DFT results

| compound | symmetry | method | result | experiment |
|---|---|---|---|---|
| CaAl2Ge2 | P-3m1, No. 164 | DFT-r2SCAN | atomic volume 21.5 Å^3/atom | volume = 21.68 Å³/atom (293 K, diffraction) |
| GaOsO4 | I41md, No. 109 | DFT-r2SCAN | calculated smallest direct band-gap energy E_g,dir 0.10 eV | - |